NbZrTa$_2$Ge$_2$ [No. 107] by r²SCAN+SOC -> density of states within about 0.2 eV of the Fermi energy 0.330 states/eV per atom
Ag$_2$PbS$_2$Te [No. 44] by TASK -> density of states within about 0.2 eV of the Fermi energy 0.063 states/eV per atom
HgSbP [Cm], -0.8% uniaxial strain along [010] by r²SCAN+D3(BJ) -> density of states within about 0.2 eV of the Fermi energy 0.062 states/eV per atom, energy difference ΔE with respect to the unstrained lattice 0.287 meV per atom, tension-positive uniaxial stress -0.464 GPa
L12 Mn$_3$Ge [No. 221], -1% (001) biaxial strain by mBEEF -> density of states within about 0.2 eV of the Fermi energy 0.811 states/eV per atom, average electron speed at the Fermi level 1.567 10⁵ m/s, electron spin polarization in an energy window around E$_F$ -77.31 %, maximum atom-resolved spin moment 2.408 μ_B, energy difference ΔE with respect to the unstrained lattice 0.644 meV per atom, mean in-plane normal stress in the tension-positive convention -1.449 GPa [measured: unstrained Mn3Ge (Pm-3m): ordered moment = 0.87 μB (powder, for Mn, saturation magnetisation per Mn)]
ordered Hf$_{0.5}$Zr$_{0.5}$Se$_{1.5}$Te$_{0.5}$ [No. 156], +2% biaxial strain in (0001), no Poisson relaxation by optPBE-vdW -> density of states within about 0.2 eV of the Fermi energy 0.150 states/eV per atom, energy difference ΔE with respect to the unstrained lattice 7.163 meV per atom, mean in-plane normal stress in the tension-positive convention 2.079 GPa
CrS [No. 194] by r²SCAN+SOC (remark: not the ground state) -> density of states within about 0.2 eV of the Fermi energy 0.493 states/eV per atom, maximum atom-resolved spin moment 3.007 μ_B, largest magnitude of the atomic orbital moment μ$_L$ 0.011 μ_B [measured: CrS (monoclinic, C2/c): ordered moment = 3.4 μB (for Cr, neutron diffraction)]
LaScPd$_2$Ga$_2$ [No. 164] by r²SCAN+rVV10 -> density of states within about 0.2 eV of the Fermi energy 0.650 states/eV per atom
Si4C3Ge [P-43m], at 1.5 GPa by HSE -> density of states within about 0.2 eV of the Fermi energy 0.063 states/eV per atom
TiCuB [No. 63] by r²SCAN+SOC -> density of states within about 0.2 eV of the Fermi energy 0.328 states/eV per atom
MgCuSi [No. 129] by HSE -> density of states within about 0.2 eV of the Fermi energy 0.232 states/eV per atom
Ta$_5$Mo$_3$ [No. 123] by optB86b-vdW -> density of states within about 0.2 eV of the Fermi energy 0.895 states/eV per atom
Nb$_5$Mo [No. 65] by LDA (VWN) -> density of states within about 0.2 eV of the Fermi energy 1.267 states/eV per atom